Calculated properties

| Compound | Symmetry | Method | V/N [A^3/atom] | measured |
|---|---|---|---|---|
| Na4SnGeBr2Cl6 | Pm, #6 | r2SCAN+rVV10 | 25.2 | - |
| CaAlBS4 | Ama2, #40 | DFT-r2SCAN | 19.9 | - |
| thallium chromium vanadium oxide TlCrV3O8 | Cm, #8 | r2SCAN+U | 11.3 | - |
| BaTi(CN2)F4 | C2/m, #12 | r2SCANh | 14.2 | - |
| barium lutetium tantalum sulfide Ba2LuTaS6 | P21/c, #14 | DFT-HSE06 | 24.8 | - |
| magnesium mercury telluride Mg3HgTe4 | P-4m2, #115 | r2SCAN+rVV10 | 33.7 | - |
| Li3Pd4Be16Al intermetallic | P-43m, #215 | DFT-r2SCAN | 9.6 | - |
| TaNbNi4Zn2 intermetallic | P4/mmm, #123 | DFT-r2SCAN | 12.9 | - |
| Hf7Zr8GeO32 | I-42m | DFT-HSE06 | 11.0 | - |
| Hg2SnP2Se | I-4m2 | DFT-r2SCAN | 26.7 | - |
| potassium niobium sulfide KNbS2 | R3m, #160 | r2SCAN+rVV10 | 19.9 | KNbS2 (P63/mmc): volume = 19.65 Å³/atom (diffraction) |
| In2Sn2Bi intermetallic | Cmcm, #63 | DFT-r2SCAN | 29.1 | - |
| VRu2Rh8Ir | I4/mmm | DFT-r2SCAN | 13.6 | - |
| LiScPt intermetallic | Cmcm, #63 | BEEF-vdW | 17.5 | - |
| MgInAsSe | Pmm2, #25 | DFT-HSE06 | 27.6 | - |
| Fe5Ni3 intermetallic | Cmmm, #65 | DFT-r2SCAN | 11.4 | - |